Calculated properties

[r2SCAN+rVV10] La4Bi3Te (R-3m): formation energy per atom = -1.46 eV per atom
[r²SCAN] HfZr5N5 (C2/m): bulk modulus B = 233 GPa
[r2SCAN+rVV10] Cu2CdSiS4 (Pmn21): bulk modulus B = 84 GPa
[r²SCAN] B2 OsSi: bulk modulus B = 319 GPa
[r²SCAN] LiAlSiO4 (I-4): average volume per atom = 11.5 Å³ per atom; vs measured: LiAlSiO4 (Pna21): volume 11.54 Å³/atom (diffraction)
[r²SCAN] TaPd12Sn3 (P4/mmm): formation energy per atom = -0.50 eV per atom
[HSE06] AgGaI4 (I-4): calculated smallest direct band-gap energy E_g,dir = 3.34 eV
[r²SCAN] Mg3TeO6 (R-3): density ρ = 4.50 g/cm³, signed distance to the hull of all other phases (positive above) = -50 meV atom⁻¹, E_coh = 4.79 eV per atom; vs measured: density 4.47 g/cm³ (rhombohedral Mg3TeO6 type, X-ray density)
[PET-MAD, on structures that it relaxed and DFT didn't] Pd8Ga2Te (C2/m), (20-1) facet (remark: on (20−1), with the saddle 0.08 eV below the gas): MLIP activation barrier E_a for H2 dissociation from the gas phase at MLIP-optimized geometries = 0.00 eV
[r2SCAN+rVV10] (NO2)8Rh(AsF6)7F6 (P-1): average volume per atom = 12.0 Å³ per atom
[r²SCAN] Ti4VC5 (I4/mmm): magnetic moment = 0.00 Bohr magnetons per atom
[r²SCAN] NiRh2InB (P4/mmm), (100) facet, no spin: E_surf = 1.77 J m-2